Calculated properties

Calculations on Ca3Pt4Ga4 (I-42m) with r²SCAN yield a length of lattice vector a of 7.699 Å and a unit cell dimension c of 7.699 Å.

Calculations on a nitrogen-on-carbon substitution in Ti3AlC (Cmcm, No. 63) (1 out of 6) with r²SCAN yield a length of lattice vector a of 3.102 Å, a b-axis lattice constant of 10.81 Å, a unit cell dimension c of 8.507 Å, an average bond length at the dopant site (6 nearest neighbors) of 2.097 Å and a relative change in volume per atom of -0.656 %.

Calculations on a gallium-on-zinc substitution in beta-ZnMoO4 (1 out of 4) with r²SCAN yield a length of lattice vector a of 4.636 Å, a b-axis lattice constant of 5.696 Å, a unit cell dimension c of 4.885 Å, an average bond length at the dopant site (6 nearest neighbors) of 2.012 Å and a relative change in volume per atom of -1.343 %.

Calculations on BaCoF6 (R-3m, No. 166) with r²SCAN yield a length of lattice vector a of 7.384 Å, a unit cell dimension c of 7.115 Å, a theoretical density of 4.601 g/cc, an avg. NN distance rNN of 1.966 Å and a closest atom–atom distance of 1.850 Å.

With r²SCAN, we obtain for Nb5SnGe2 (Fmmm, No. 69) a length of lattice vector a of 9.639 Å, a b-axis lattice constant of 9.651 Å and a unit cell dimension c of 12.16 Å.

Calculations on Ru3Ni2Al5 (P2/m, No. 10) with r²SCAN yield a length of lattice vector a of 6.474 Å, a b-axis lattice constant of 3.023 Å, a unit cell dimension c of 6.494 Å, a theoretical density of 7.259 g/cc, an avg. NN distance rNN of 2.508 Å and a conventional-cell β of 90.45 °.

With r²SCAN, we obtain for a germanium-on-aluminum substitution in CuAlSSe (I2_12_12_1, No. 24) (1 out of 8) a length of lattice vector a of 5.457 Å, a b-axis lattice constant of 5.462 Å, a unit cell dimension c of 10.83 Å, an average bond length at the dopant site (4 nearest neighbors) of 2.485 Å and a relative change in volume per atom of 1.280 %.

With r²SCAN, we obtain for Sc2S3 (Fddd, No. 70) a length of lattice vector a of 7.416 Å, a b-axis lattice constant of 10.42 Å and a unit cell dimension c of 22.11 Å.

Calculations on a zirconium-on-tin substitution in cassiterite (SnO2) (1 out of 8) with r²SCAN yield a length of lattice vector a of 4.782 Å, a unit cell dimension c of 3.216 Å, an average bond length at the dopant site (6 nearest neighbors) of 2.095 Å and a relative change in volume per atom of 0.912 %.

Calculations on an iridium-on-osmium substitution in CsK2OsO4 (I-4m2, No. 119) (1 out of 4) with r²SCAN yield a length of lattice vector a of 6.435 Å, a unit cell dimension c of 7.675 Å, an average bond length at the dopant site (4 nearest neighbors) of 1.879 Å and a relative change in volume per atom of -0.013 %.

With r²SCAN, we obtain for a boron-on-indium substitution in cubic InAs (F-43m, No. 216) (12.5% B substitution) a length of lattice vector a of 5.956 Å, an average bond length at the dopant site (4 nearest neighbors) of 2.247 Å and a relative change in volume per atom of -7.298 %.

With r²SCAN, we obtain for scheelite-type CaMoO4 (I4_1/a, No. 88) a length of lattice vector a of 5.236 Å, a unit cell dimension c of 11.39 Å, a theoretical density of 4.253 g/cc, an avg. NN distance rNN of 1.891 Å and a closest atom–atom distance of 1.780 Å. Experimentally, it has a = 5.226, c = 11.43 Å (scheelite, 298 K, X-ray diffraction) and a density of 4.256 g/cm³ (powellite (scheelite type), 298 K, X-ray density, X-ray diffraction).

Calculations on SrRu2P2 (I4/mmm) with r²SCAN yield a length of lattice vector a of 4.032 Å and a unit cell dimension c of 11.32 Å. In the lab, it shows a = 4.033, c = 11.135 Å (diffraction).

Calculations on an indium-on-tin substitution in MgMnSn (P4/nmm, No. 129) (1 out of 8) with r²SCAN yield a length of lattice vector a of 4.305 Å, a unit cell dimension c of 6.872 Å, an average bond length at the dopant site (9 nearest neighbors) of 2.919 Å and a relative change in volume per atom of 0.161 %.

Calculations on LaNiCuAl2 (P4/nmm, No. 129) with r²SCAN yield a length of lattice vector a of 4.273 Å, a unit cell dimension c of 9.960 Å, a theoretical density of 5.755 g/cc, an avg. NN distance rNN of 2.623 Å and a closest atom–atom distance of 2.444 Å.

Calculations on a tin-on-gallium substitution in Ti2GaN MAX phase (1 out of 8) with r²SCAN yield a length of lattice vector a of 3.001 Å, a unit cell dimension c of 13.38 Å, an average bond length at the dopant site (12 nearest neighbors) of 2.916 Å and a relative change in volume per atom of 1.235 %.